compound	space group	case	method	remark	theoretical smallest direct gap [eV]	measured
high tridymite (silica)	-	-	revPBE	-	5.650	SiO2 (P42/mnm): optical gap = 8.75 eV (single crystal, 290 K, optical absorption threshold)
PbSnSi2O8	Pmmm, no. 47	-	HSE06@PBE	-	1.799	-
PtHfSe4	C2/m, no. 12	-	HSE06	-	1.181	-
baddeleyite-type TaNO	-	-3.6% uniaxial strain parallel to [001]	HSE06@PBE	-	3.214	unstrained TaNO (P21/c): smallest direct gap = 2.67 eV (powder, optical)
GaB2N2P	Cm, no. 8	pressurized to 5 GPa	HSE06@PBE	-	2.119	-
ordered Ca0.5Sr0.5SnO3	P4/mmm, no. 123	pressurized to 1.5 GPa	HSE06@PBE	-	4.429	-
Ag2ZnSnS4	I-42m	-	HSE06	-	1.206	-
Nb2TaAsO10	Pm, no. 6	-3% uniaxial strain parallel to [010]	LDA	doubtful: the gap is so narrow that the bands may be crossed or inverted	0.585	-